formula, symmetry, system, lab value, theory, result
rock-salt CaO, Fm-3m, temperature: 300, thermal conductivity = 30 W/(m K) (300 K), Boltzmann equation in the hybrid HSE06, "average lattice thermal conductivity at 300 K from the Boltzmann transport equation (HSE06) 25.44 W m⁻¹ K⁻¹; smallest eigenvalue of κ_lat (HSE06, phonon BTE, T = 300 K) 25.44 W m⁻¹ K⁻¹; ratio of largest to smallest principal lattice thermal conductivity at 300 K from the phonon Boltzmann equation at the HSE06 level 1.00; HSE06-BTE average phonon linewidth normalized by frequency at 300 K 1.60 %; wave-like tunneling fraction of κL at 300 K from the Boltzmann transport equation with HSE06 1.00 %"
Cu4MgNb2Te8 (copper magnesium niobium telluride), #119, -, -, DFT (r2SCAN), magnetic moment per atom 0.0 μB per atom